Computed values

DFT-r2SCAN predicts that cubic Ni2ZnAl (space group Fm-3m, No. 225) has a net magnetic moment μ of 0.00 μB/atom.
Boltzmann equation in r2SCAN+rVV10 gives orthorhombic Mg2CdTeSe2 (space group Cmc21, No. 36) a wave-like tunneling fraction of the lattice thermal conductivity at 300 K from the Boltzmann transport equation with r2SCAN of 2.10 %, a lattice thermal conductivity anisotropy ratio κ_max/κ_min at 300 K (BTE, r2SCAN) of 1.29, a smallest principal value of the lattice thermal conductivity tensor at 300 K from r²SCAN with van der Waals interactions of 3.89 W/(m K), an average frequency-normalised phonon linewidth at 300 K (Boltzmann transport, r2SCAN) of 1.21 % and a BTE-calculated mean phonon thermal conductivity κ_ph at 300 K using the r²SCAN functional of 4.40 W/(m K).
DFT-r2SCAN predicts that HfZr2N (space group Immm) has a volume of 18.1 Å3/atom.
DFT-r2SCAN gives monoclinic Ni3AlO6 (space group P21/m, No. 11) a heat of formation of -1.54 eV/atom.
DFT-HSE06 gives half-Heusler LaPdBi (temperature: 300) a largest eigenvalue of the κ_l tensor at 300 K (HSE06 + BTE) of 3.44 W/(m K), an isotopically pure mean κ_L at 300 K (HSE06, BTE) of 3.48 W/(m K), a fractional four-phonon scattering rate Γ_4/Γ_tot of heat-carrying phonons at 300 K from the HSE06 Boltzmann transport equation (BTE) of 14.0 %, a Λ_50 at 300 K (phonon BTE, HSE06) of 20.1 nm, a lattice thermal conductivity κ_a at 300 K (Boltzmann transport, HSE06 hybrid functional) of 3.44 W/(m K) and a phononic thermal conductivity κ_ph parallel to the crystallographic b axis at 300 K from the BTE at the HSE06 level of 3.44 W/(m K).
HSE06 with spin-orbit coupling where it matters, over all directions gives triclinic In3AsS6 (space group P-1, No. 2) a conduction-band effective mass of 0.39 m0.
Boltzmann equation in r2SCAN, with Cd's mass set to 200.6 predicts that CuCd2BSe4 (space group I-4) (temperature: 300, mass of: Cd, mass: 200.6) has a r2SCAN Boltzmann-transport lattice thermal conductivity κ_lat at 300 K, averaged over x, y and z, with the mass of one element artificially changed of 2.47 W/(m K), a largest principal value of the r2SCAN BTE lattice thermal conductivity tensor at 300 K with the mass of one element artificially altered of 2.66 W/(m K), a lattice thermal conductivity along the least conductive direction at 300 K (BTE, r2SCAN, one element's atomic mass modified) of 2.09 W/(m K), a κ_lat anisotropy ratio (max/min) at 300 K from the r2SCAN phonon BTE with mass substitution on a single element of 1.27, a direction-averaged κ_L at 300 K without isotope scattering (r2SCAN phonon BTE, modified atomic mass for one element) of 2.53 W/(m K) and a r²SCAN BTE mode-averaged phonon linewidth normalized by frequency at 300 K with mass substitution on one element of 2.15 %.
anisotropic Eliashberg theory in r2SCAN predicts that orthorhombic Sc3TiN4 (space group Cmmm, No. 65) (spin-orbit: if heavy) has an anisotropic Eliashberg T_c (r2SCAN, with any spin-orbit correction) of 1.3 K.
perturbation theory (r2SCAN) predicts that GeSiS4 (space group I-4) has an AMSET input high-frequency relative permittivity of 5.2.
DFT-HSE06 gives ScAlN2 (space group Pmc21) a calculated band-gap energy of 4.23 eV.
DFT-r2SCAN gives the (10-13) surface plane of trigonal Hf3MoZn2 (space group P-3m1, No. 164) an E_surf of 2.20 J m⁻².
DFT-r2SCAN gives orthorhombic La3Zn4Ge4 (space group Immm, No. 71) a density of 6.85 g/cm³, a ΔE vs. competing phases of -4 meV per atom, a cohesive energy of the solid of 3.71 eV/atom and a N(E_F) of 0.33 per eV per atom.
DFT-HSE06 predicts that t-hafnia has a calculated band-gap energy of 6.37 eV. In experiments on HfO2 (amorphous), the band gap is 5.7 eV (electron energy loss spectroscopy).
r2SCAN+rVV10 predicts that orthorhombic Na3Cd11 (space group Immm, No. 71) has a net magnetic moment μ of 0.00 μB/atom.
r2SCAN+rVV10 predicts that cubic ordered CdSe0.25S0.75 (space group P-43m, No. 215) has a modulus of rigidity (G) of 16 GPa and a Young's modulus of elasticity of 43 GPa.
DFT-r2SCAN predicts that tetragonal Sc2Ag3 (space group I4/mmm, No. 139) has a modulus of rigidity (G) of 34 GPa and a Young's modulus of elasticity of 92 GPa.
r2SCAN+D4 gives AlTe (space group R3m) a density of 4.06 g/cm³ and a ΔE vs. competing phases of 3 meV per atom.
r2SCAN+rVV10 gives monoclinic PdIn6Sn2 (space group C2, No. 5) a volume of 25.3 Å3/atom.
r2SCAN+DMFT at 600 K with a fixed double counting, paramagnetic, with an assumed rate for phonons predicts that tetragonal Tc8Rh (space group I4/mmm, No. 139) (remark: with mostly assumed scattering) has a DMFT resistivity at 600 K of 11 μΩ-cm and a thermoelectric power calculated within DMFT at 600 K of 2.9 μV K⁻¹.
DFT-r2SCAN gives the (331) surface plane of cubic Cd4OSe3 (space group P-43m, No. 215) an E_surf of 0.45 J m⁻².
G0W0@r2SCAN (with r2SCAN's spin-orbit coupling added) gives anatase-type zirconium dioxide (space group I41/amd, No. 141) a minimum vertical band gap from one-shot GW with spin-orbit coupling of 6.42 eV and a calculated G₀W₀+SOC gap difference E_g(direct) − E_g(fundamental) of 0.22 eV.
DFT-r2SCAN gives monoclinic Fe3NiAs4 (space group Pm, No. 6) (element: Fe) a ⁵⁷Fe Δδ_IS (max − min over sites) of 0.02 mm/s and an iron-57 quadrupolar splitting (QS) of 0.52 mm/s.
DFT-r2SCAN predicts that tetragonal SrZn2Sb2 (space group I4/mmm, No. 139) has a volume of 26.3 Å3/atom. Measurements on SrZn2Sb2 (P-3m1) find a volume of 27.06 Å³/atom (diffraction).
phonons at Γ and the response to a field (r2SCAN+rVV10) gives cubic sodium selenoantimonate a low-frequency dielectric constant used as input to AMSET of 13.0 and an effective energy of the polar optical phonons of 18 meV.
DFT-r2SCAN gives triclinic Li3Ta4O12 (space group P1, No. 1) a modulus of rigidity (G) of 80 GPa and a Young's modulus of elasticity of 195 GPa.
HSE06+D3 predicts that trigonal In2Sb4Se9 (space group P-3c1, No. 165) has a volume of 26.6 Å3/atom.
DFT-r2SCAN gives the (110) surface of CaCu3Mn2Ru2O12 (space group Pn-3) an E_surf of 1.41 J m⁻².
DFT-r2SCAN predicts that the (103) surface of Lu2Te3 (space group Fddd) has an E_surf of 0.41 J m⁻².
DFT-HSE06 predicts that orthorhombic MgCrVO4 (space group Imma, No. 74) has a Λ_50 at 300 K (phonon BTE, HSE06) of 120.0 nm, a fractional four-phonon scattering rate Γ_4/Γ_tot of heat-carrying phonons at 300 K from the HSE06 Boltzmann transport equation (BTE) of 2.2 % and a κ_L/κ_L,bulk for a grain size of 50 nm (HSE06, 300 K) of 35.1 %.
DFT-r2SCAN gives MgS (space group F-43m) an ion-clamped dielectric constant of 3.76, a lowest optical phonon frequency at Γ of 338 1/cm and a max. Gamma-point phonon frequency (incl. LO/TO splitting) of 435 1/cm. In the lab, MgS (rock-salt, Fm-3m) shows an electronic permittivity of 5.11.
DFT-r2SCAN predicts that monoclinic BeSiBiP (space group Cc, No. 9) has a calculated band-gap energy of 0.65 eV.
DFT-HSE06 predicts that Sr2Bi2O2Te3 (space group C2/m) has a calculated smallest direct band-gap energy E_g,dir of 1.64 eV.